First-principles data

Within LDA, a neutral H interstitial in InPS4 in I-4 (30-atom cell) is found to have a calculated width of the largest electronic gap close to EF of 1.473 eV and a calculated HOMO-LUMO gap of 0.000 eV. When undoped InPS4 (I-4) is measured, the band gap is 3.44 eV.
Neutral Cu on the Tl site (Cu_Tl) in Cu2TlTe2 in No. 139 (25-atom simulation cell) was studied in GGA-PBEsol, where its D(E) averaged from about 0.4 eV below to about 0.4 eV above EF equals 0.369 states/eV per atom.
The (11-20) surface of ordered Mg0.5Cd0.5S in No. 156 (8.2-Å-thick slab) was studied in GGA-PBEsol, where its electron affinity equals 3.70 eV.
Within GGA-PBEsol, the (10-10) surface of silver subfluoride (Ag2F) (5.1-Å-thick slab) is found to have a surface formation energy of 0.59 J/m².
Within AM05, Fe2CoNi in P4/mmm (remark: doubtful: it includes the strain energy of another functional's geometry) is found to have a ΔHf of 0.04 eV atom⁻¹.
A 2D sheet of ordered GeS0.5Se0.5 in No. 26 (number of layers: 1) was studied in rev-vdW-DF2, where its mean nearest-neighbour distance equals 2.468 Å, its separation of the outermost nuclei along the surface normal equals 2.504 Å, its a-axis length equals 3.831 Å and its unit-cell edge length b equals 4.284 Å.
Within PET-OMAD-S (machine-learned potential), ordered Sn0.25Si0.75C in No. 215 is found to have a longitudinal wave velocity of the polycrystalline aggregate of 9.238 km/s, a transverse elastic wave velocity in the polycrystal of 5.673 km/s and a θD^el of 824.1 K.
Within rev-vdW-DF2, an I atom occupying a Te lattice site (I_Te) in 2H-MoTe2 in No. 194 (1 of 16 replaced) is found to have a substitution energy E_sub of 0.59 eV.
A (001) film of AgCuSn (about 13 Å thick, with In for the outermost Sn) was studied in GGA-PBE, where its D(E) averaged from about 0.2 eV below to about 0.2 eV above EF equals 0.439 states/eV per atom.
Within PBEsol+D3, the (110) surface of rutile-type ZnF2 (6.8-Å-thick slab) is found to have a surface formation energy of 0.78 J/m².
The (010) surface of TiCoSi in Pnma (5.5 Å film) was studied in GGA-PBEsol, where its D(E) averaged from about 0.2 eV below to about 0.2 eV above EF equals 0.767 states/eV per atom.
ordered NbAl2.5Ga0.5 in No. 21 was studied in GGA-PBE, where its average volume per atom equals 15.9 Å³ per atom.